Simulation summary

MACE-MPA-0 (machine-learned potential) predicts that Ba4O3 in P-43m (+1.2% biaxial strain in the (111) plane) has a mean atomic volume of 33 Å³ per atom.

MACE-MPA-0 (machine-learned potential) gives MoPd6Zn in #123 a mean atomic volume of 15 Å³ per atom.

MACE-MPA-0 (machine-learned potential) gives Zn2ZrO4 in #12 a mean atomic volume of 14 Å³ per atom.

DFT (PBEsol) gives Ag2CdVTe4 in #121 (under uniaxial strain of -0.5% in the [001] direction) a mean atomic volume of 30 Å³ per atom.

HSEsol predicts that HfNiCuIn in #216 has a mean atomic volume of 15 Å³ per atom.

DFT (PBEsol) predicts that LaAgPdIn in #160 has a mean atomic volume of 23 Å³ per atom.

DFT (PBEsol) gives Al5As2Sb3 in I-4m2 (-1% biaxial strain in the (001) plane) a mean atomic volume of 26 Å³ per atom.

DFT (PBEsol) predicts that Ca2RhCuGa in #44 (external pressure of 1.5 GPa) has a mean atomic volume of 20 Å³ per atom.

MACE-MPA-0 (machine-learned potential) predicts that SrIrZn2 in #8 has a mean atomic volume of 23 Å³ per atom.

DFT (PBEsol) gives Rb2BaThS4 in #10 a mean atomic volume of 31 Å³ per atom.

SOGGA predicts that Ba2AlNbO6 in Fm-3m has a mean atomic volume of 12 Å³ per atom.

SevenNet-l3i5 (machine-learned potential) predicts that CuRh3Al4 in #47 has a mean atomic volume of 14 Å³ per atom.

PET-OMAD-S (machine-learned potential) gives SrAg2Al3 in #191 a mean atomic volume of 20 Å³ per atom.

hybrid DFT (HSE06) gives Pb3SrTa2O9 in #176 a mean atomic volume of 16 Å³ per atom.

DFT (r2SCAN) predicts that Ca3SnSe4 in #123 has a mean atomic volume of 27 Å³ per atom.

DFT (LDA) predicts that TaPtCu4 in #216 has a mean atomic volume of 12 Å³ per atom.

DFT (PBEsol) gives BaPdSiGe2 in I4mm (+3% biaxial strain in the (100) plane) a mean atomic volume of 21 Å³ per atom.

DFT (PBEsol) gives AlB2-type HfB2 in P6/mmm (+1.5% uniaxial strain along [11-20]) a mean atomic volume of 10 Å³ per atom. Measurements on unstrained HfB2 (P6/mmm) find a volume of 9.90 Å³/atom (diffraction).

r2SCAN+D3(BJ) gives SbSe2 in #12 a mean atomic volume of 28 Å³ per atom.

optB88-vdW predicts that W5Ru3 in #65 has a mean atomic volume of 15 Å³ per atom.

MACE-MPA-0 (machine-learned potential) predicts that In3AlN2Sb2 in #6 has a mean atomic volume of 21 Å³ per atom.

DFT (PBEsol) predicts that ZrRu2N3 in P4/mmm has a mean atomic volume of 10 Å³ per atom.

vdW-DF3-opt1 predicts that CdCu2SnTe3Se in Cm has a mean atomic volume of 28 Å³ per atom.

SOGGA gives MgCdB4C4 in #10 a mean atomic volume of 10 Å³ per atom.

vdW-DF3-opt2 predicts that Cs2PtH2 in #139 has a mean atomic volume of 25 Å³ per atom.

HSEsol predicts that PbTa2O6 in C2/m has a mean atomic volume of 15 Å³ per atom.

r2SCAN+D3(BJ)-ATM predicts that InB3P2Sb2 in #156 has a mean atomic volume of 18 Å³ per atom.

DFT (r2SCAN) gives BiAsO4 in #88 a mean atomic volume of 13 Å³ per atom. When it is measured, the volume is 12.58 Å³/atom (diffraction).

DFT (r2SCAN) gives Al6P2AsSb3 in P3m1 a mean atomic volume of 25 Å³ per atom.

rVV10 predicts that Pb3Cl3I2Br in #146 has a mean atomic volume of 35 Å³ per atom.

Stillinger-Weber (force field) gives β-HgS in #216 a mean atomic volume of 25 Å³ per atom. Experimentally, it has a volume of 25.05 Å³/atom (diffraction).

rev-vdW-DF2 gives Ga2TeS in #160 a mean atomic volume of 26 Å³ per atom.